RPBE gives rock-salt TiN [Fm-3m] (-1% biaxial strain in the (110) plane) a volume per atom of 10 Å^3/atom. Experiment gives unstrained TiN (Fm-3m) a volume of 9.49 Å³/atom (diffraction).
DFT-PBE predicts that LaPtSn [Pnma] (on the lattice of CePtSn) has a mean density of states in a window of roughly ±0.4 eV centred on EF of 0.609 states/eV per atom.
DFT (LDA) gives an atomically thin sheet of ZrAsBr (+1.2% uniaxial strain in its plane, at right angles to a shortest lattice vector) a calculated direct band gap of 1.648 eV.
DFT-PBEsol predicts that cinnabar-type mercuric selenide (+4.5% biaxial strain in the (10-10) plane, other dimensions held) has a ΔE vs. the undeformed cell of 18.07 meV/atom and a half-trace of the in-plane stress tensor (compression negative) of 2.043 GPa.
optB88-vdW gives AuSn2Sb2 [Aea2] (-2% biaxial strain in the (001) plane) (remark: doubtful) a mean density of states in a window of roughly ±0.2 eV centred on EF of 0.482 states/eV per atom.
DFT-PBE predicts that NaLaZr2O6 [I-42m] (+3% biaxial strain in the (001) plane) has a lattice parameter a of 5.907 Å, a c-axis length of 8.252 Å, a mass per unit volume of 5.079 g/cm³, an avg. NN distance rNN of 2.207 Å, a shortest bond length from Na to its first coordination sphere of 2.712 Å and a maximum first-shell Na–neighbour separation r_max of 2.953 Å.
DFT-PBE gives Ti6AlSiC4 [P-6m2] a volume per atom of 12 Å^3/atom.
PW91 predicts that yttrium orthotantalate (YTaO4) [P-4m2] has a calculated VBM–CBM gap of 2.4 eV. Measurements on YTaO4 (phase not stated) find an optical gap of 5.0 eV (luminescence excitation spectrum).
MACE-MPA-0 (machine-learned potential) predicts that PtCo2NiB4 [Pm] (remark: without LO-TO splitting) has a highest-frequency Γ mode without LO–TO splitting of 649 cm⁻¹.
PBE0@PBE predicts that an atomically thin sheet of tin(IV) selenide (SnSe2) (on the lattice of ZrSe2) has an ionisation energy of 6.6 eV.
DFT-PBEsol gives LaScS3 [Pnma] (-0.75% biaxial strain in the (010) plane) a volume per atom of 22 Å^3/atom.
DFT-PBE predicts that an atomically thin sheet of chromium sulfur bromide (CrSBr) (-2.4% uniaxial strain in its plane, at right angles to a shortest lattice vector) has a total magnetic moment per atom of 1.0 μB/atom.
DFT-PBEsol predicts that K2PdC2 [P-3m1] (on the lattice of Rb2PdC2) (remark: doubtful) has a direction-averaged hole mass mh (harmonic mean) of 0.730 m₀.
hybrid DFT (HSE06) predicts that LuYO2F2 [R3m] has a calculated direct band gap of 6.861 eV.
PBEsol+D3 gives gallium monosulfide (GaS) [Fm-3m] a mean density of states in a window of roughly ±0.2 eV centred on EF of 0.399 states/eV per atom, an average Fermi velocity of 9.186 10⁵ m/s and an energy per atom referenced to the P63/mmc structure of 156.8 meV/atom.
hybrid DFT (HSE06) predicts that BiCuSeO [P4/nmm] (-1% biaxial strain in the (110) plane) has a calculated direct band gap of 1.400 eV.
PET-MAD-S 1.6+D3(BJ) (machine-learned potential) predicts that Zn6STe5 [Cm] (-1% biaxial strain in the (010) plane) has a ΔE vs. the undeformed cell of 1.539 meV/atom and a half-trace of the in-plane stress tensor (compression negative) of -0.978 GPa.
PW91 gives ordered LiTa0.5Nb0.5O3 [R-3] (-1% uniaxial strain along [1-100]) (remark: doubtful) an electron band mass of 0.61 m₀.
hybrid DFT (HSE06) predicts that tungsten triselenide (WSe3) [P-42_1m] (-1.6% biaxial strain in the (001) plane) (remark: doubtful: the step to a band edge, which was taken from another method's bands, may not hold here) has a calculated direct band gap of 0.942 eV.
PET-OMAD-S (machine-learned potential) predicts that Sr2TiRuO6 [P4/mmm] has a volume per atom of 12 Å^3/atom.
PBE+D3(BJ) predicts that NaAlGa [P4/nmm] has a volume per atom of 21 Å^3/atom.
DFT-PBEsol predicts that TaIrO4 [P2_1/c] has an Ir-site bond length averaged over the 6 nearest neighbours of 2.044 Å.
DFT-PBE predicts that ordered Mg0.5Zn0.5S0.75Se0.25 [Amm2] (+1% biaxial strain in the (100) plane) has a lattice parameter a of 3.949 Å, a b-axis length of 8.069 Å, a c-axis length of 11.43 Å, a mass per unit volume of 3.234 g/cm³, an avg. NN distance rNN of 2.423 Å and a shortest bond length from S to its first coordination sphere of 2.392 Å.
DFT-PBEsol predicts that Rb2TlSbCl6 [Fm-3m] has a mass per unit volume of 3.438 g/cm³, an avg. NN distance rNN of 2.916 Å, a lattice parameter a of 11.11 Å and a Sb-site bond length averaged over the 6 nearest neighbours of 2.624 Å.